1. BiSbTe3, neutral Bi-on-Sb antisite in a sheet, 20-atom cell, from the pure elements: SCAN (remark: doubtful: it includes the strain energy of another functional's geometry) defect formation energy -0.15 eV
2. Sr2HfRuO6 [I4/m]: GGA-PBE average volume per atom 13.1 Å^3/atom
3. GeSe, ultrathin sheet: RPBE electron affinity (EA) 3.24 eV
4. PdPtFe2 [Pmmm]: LDA (remark: without LO-TO splitting) highest-frequency Γ mode without LO–TO splitting 251 1/cm
5. CuAl2 [P-3m1], (10-10) surface plane, thickness t = 14.7 Å: GGA-PBEsol work function 4.26 eV
6. GaIn2SeS3 [P3m1], ultrathin sheet, thickness of 2 layers: LDA (remark: doubtful) work function 4.19 eV
7. PtSTe, ultrathin sheet: HSE06@PBE calculated band gap 1.43 eV
8. 3R-WS2 [R3m], sheet, 2 layers: rev-vdW-DF2 (remark: doubtful) electron affinity (EA) 4.02 eV
9. Si2GeC [Cm], (010) surface, 3.4 Å film: GGA-PBEsol surface energy γ 0.67 J m⁻²
10. RuCo3Ni2 [P3m1]: vdW-DF2 electronic DOS in a window of about ±0.2 eV centered on the Fermi energy 1.139 states/eV per atom, spin polarization near the Fermi level -49.91 %, highest spin magnetic moment among all atomic sites 1.659 Bohr magnetons
11. delafossite ScCuO2 [R-3m], neutral H_i, 28 atoms per supercell, pure elements as reference: MACE-MPA-0 (machine-learned potential) defect formation energy 0.43 eV
12. ScB2, (11-20) surface slab, around 11 angstroms thick, outermost scandium swapped out for aluminum: GGA-PBEsol work function 5.22 eV
13. GeSc2SeTe3 [Imm2]: GLLB-SC calculated band gap 0.47 eV
14. InGa2N3 [P63mc], Pb substituting for In, 1 in 6: HSEsol calculated width of the largest electronic gap close to E_F 0.825 eV, calculated electronic gap between occupied and empty levels 0.000 eV
15. Sc2GaN3 [P-3m1]: HSE06 calculated width of the largest electronic gap close to E_F 1.865 eV, calculated electronic gap between occupied and empty levels 1.865 eV
16. β-MoGe2, (001) surface plane, thickness t = 16.4 Å: GGA-PBEsol work function 4.44 eV
17. Ga4In2Au3 [P-3m1]: MACE-MPA-0 (machine-learned potential) lowest zone-center optical phonon frequency (negative if imaginary) 25.91 1/cm
18. FeNi [P-6m2], (11-20) surface plane, thickness t = 7.4 Å: GGA-PBEsol electronic DOS in a window of about ±0.2 eV centered on the Fermi energy 1.065 states/eV per atom, spin polarization near the Fermi level -68.46 %, highest spin magnetic moment among all atomic sites 2.942 Bohr magnetons
19. BiSbSeTe2 [R3m], neutral Te interstitial, 35-atom cell, from the pure elements: PBE+D3(BJ) defect formation energy 2.17 eV
20. YAlO3 [P3m1]: RPBE calculated band gap 2.88 eV
21. AlGaInN3 [Cm], Si_In (site 1 of 2), 1/6 substitution: PET-OMat-S (machine-learned potential) substitutional energy -2.37 eV
22. SbGaSe2Te [Pm]: LDA (remark: doubtful: it includes the strain energy of another functional's geometry) formation energy from the elements -0.23 eV/atom
23. Al6WTi [P4/mmm], Sc_Ti, 1/4 substitution: GGA-PBE lattice parameter along the a axis 3.831 Å, c 8.510 Å, doped-site bond distance d_avg, averaged over the 12 nearest neighbours 2.841 Å, volumetric strain based on volume per atom 1.291 %
24. AlLaO3 [I4/mcm], (100) surface plane, thickness t = 10.8 Å: PBEsol+D3 E_vac − E_VBM 6.16 eV
25. ordered TiSi0.875Ge0.125 [C2/m], As_Si (site 2 of 5), 1/14 substitution: PET-OMAD-S (machine-learned potential) substitutional energy 0.13 eV
26. beta-Si3N4 [P6_3/m], Ga_Si, 1/12 substitution: SevenNet-l3i5 (machine-learned potential) substitutional energy 3.42 eV
27. HfSTe, Bi substituting for Te in a sheet, 14.3% Bi: RPBE (remark: doubtful) work function 4.68 eV
28. Nb2CaBaO6 [P4/mmm]: GGA-PBEsol average volume per atom 13.1 Å^3/atom
29. Ta2O5 [Cmmm], (010) surface plane, thickness t = 13.0 Å: GGA-PBE calculated band gap 0.75 eV; vs experiment: bulk Ta2O5 (Amm2): band gap = 4.0 eV (powder, diffuse reflectance)
30. OsSr2H6 [Fm-3m]: GGA-PBEsol lattice parameter along the a axis 7.545 Å, density 5.745 g/cc, mean nearest-neighbor separation 1.936 Å, average nearest-neighbor distance around Sr (CN = 12) 2.672 Å
31. GaAl2B3N3P3 [P31m]: GGA-PBE density 3.425 g/cc, mean nearest-neighbor separation 1.780 Å, lattice parameter along the a axis 5.515 Å, c 5.357 Å, average nearest-neighbor distance around Al (CN = 3) 1.910 Å, average nearest-neighbor distance around Ga (CN = 3) 2.000 Å
32. CuY2KS4 [Cmcm], Pd_Cu, 1/4 substitution: GGA-PBE (remark: doubtful: it includes the strain energy of another functional's geometry) substitutional energy 0.79 eV